First-principles data

Pb2HfRuO6 [P4mm] by MACE-MPA-0 (machine-learned potential) (remark: without LO-TO splitting) → maximum zone-center phonon frequency (no LO-TO splitting) 720 cm^-1
trigonal NaInI$_{4}$ [No. 156] by LDA → enthalpy of formation -0.95 eV atom⁻¹
cubic Na$_{3}$Hg [No. 225], under an applied pressure of 1.5 GPa by PET-OMat-S (machine-learned potential) (remark: without LO-TO splitting) → maximum zone-center phonon frequency (no LO-TO splitting) 156 cm^-1
hexagonal Ge$_{3}$Sb$_{4}$ [No. 176] by PBE → elastic constant C$_{11}$ 33.49 GPa, elastic constant C$_{12}$ 17.92 GPa, elastic constant C$_{13}$ 22.25 GPa, elastic constant C$_{33}$ 51.73 GPa, elastic constant C$_{44}$ 0.17 GPa
orthorhombic CoAl$_{2}$ [No. 63], using the TiAl$_{2}$ cell parameters by LAK → calculated energy band gap 0.00 eV
MnFePtCo [Pmmm] by PBEsol (remark: doubtful: it includes the strain energy of another functional's geometry) → enthalpy of formation -0.04 eV atom⁻¹
Ir2ZnB2 [I4/mmm], -3.6% biaxial strain in the (001) plane, other dimensions held by PET-OMAD-S+D3(BJ) (machine-learned potential) → strain energy 53.38 meV atom⁻¹, mean in-plane stress (negative in compression) -24.21 GPa
hexagonal Y$_{3}$TiO$_{6}$ [No. 189] by WC → net magnetization 0.08 μB/atom
orthorhombic NaYCrO$_{4}$ [No. 57] by r2SCAN → net magnetization 0.29 μB/atom
β-Co by r2SCAN → volume 10.8 Å³ per atom [measured: volume 11.17 Å³/atom (diffraction)]
monoclinic Co$_{4}$VZrSi$_{4}$ [No. 12] by PET-OMat-S (machine-learned potential) (remark: without LO-TO splitting) → maximum zone-center phonon frequency (no LO-TO splitting) 516 cm^-1
ScCu2GaO4 [P-3m1], +1.5% biaxial strain in the (0001) plane by PBE → strain energy 3.815 meV atom⁻¹, mean in-plane stress (negative in compression) 3.237 GPa
trigonal GaAlBAs$_{3}$ [No. 156] by PET-MAD-S 1.6 (machine-learned potential) → B$_{0}$ 81 GPa
orthorhombic Sr$_{3}$ZrTi$_{2}$O$_{9}$ [No. 65], -2.25% (001) biaxial strain by MACE-MPA-0+D3(BJ) (machine-learned potential) → strain energy 16.35 meV atom⁻¹, mean in-plane stress (negative in compression) -9.546 GPa
cubic Sn [No. 206] by LDA (VWN) → density of states within about 0.2 eV of the Fermi energy 0.310 states/eV per atom
hexagonal BaAgAs [No. 194], uniaxial strain ∥ [0001]: +1.5% by PBE+D4 → strain energy 1.193 meV atom⁻¹, uniaxial tensile stress (negative in compression) 0.884 GPa